DFT results

With DFT-HSE06, we obtain for WAl (#51) (in the unit cell of WIr) an electronic density of states near the Fermi level (within about 0.2 eV) of 0.432 states/eV per atom and an average band velocity magnitude at E_F of 6.190 10⁵ m/s.
With r2SCAN+D4, we obtain for Te2SeSO8 (#8) a V/N of 15.0 A^3/atom.
Calculations on Sc2Zr2FeRuCo2 (#107) ((001) biaxial strain, ε = +2.4%) with DFT-PBEsol (remark: without LO-TO splitting) yield a highest Γ-point phonon frequency of 308 cm^-1.
With DFT-HSE06, we obtain for Pt3Pd (I4/mmm) (+3% biaxial strain in the (001) plane) a lowest Γ-point phonon frequency excluding acoustic modes (imaginary reported as negative) of 70.43 cm^-1.
With HISS, we obtain for RhSn2 (#140) ((001) biaxial strain, ε = -1%) a V/N of 18.9 A^3/atom. In experiments on unstrained RhSn2 (I4/mcm), the volume is 19.25 Å³/atom (diffraction).
With DFT-r2SCAN, we obtain for In2YSi2 (#139) (in the unit cell of Mg2YSi2) an out-of-plane (c-axis) ρλ product of 5.856 10⁻¹⁶ Ω m².
With DFT-HSE06, we obtain for Cs2P2SO5 (Imm2) a V/N of 25.2 A^3/atom.
Calculations on CaHgI2 (#166) with DFT (LDA) yield an ε_s of 6.6.
Calculations on NaSnP (#156) with DFT-PBEsol yield a ΔH_f of -0.31 eV per atom.
With vdW-DF2, we obtain for ScAl3N4 (#156) ((0001) biaxial strain, ε = -1%) an E(ε) − E(0) of 2.765 meV/atom and a half-trace of the in-plane stress tensor (compression negative) of -3.642 GPa.
Calculations on CdZn5O6 (#156) with DFT-PBEsol yield a theoretical minimum direct energy gap of 0.171 eV.
With DFT-r2SCAN, we obtain for InGa2Al2N5 (#160) a lowest Γ-point phonon frequency excluding acoustic modes (imaginary reported as negative) of 70.65 cm^-1, an average lattice thermal conductivity at 300 K of 78.24 W m-1 K-1, a 300 K lattice thermal conductivity (LTC) transverse to the c axis of 101.3 W m-1 K-1 and a lattice thermal conductivity (κ_xx + κ_yy + κ_zz)/3 at 300 K with one isotope per element of 84.06 W m-1 K-1.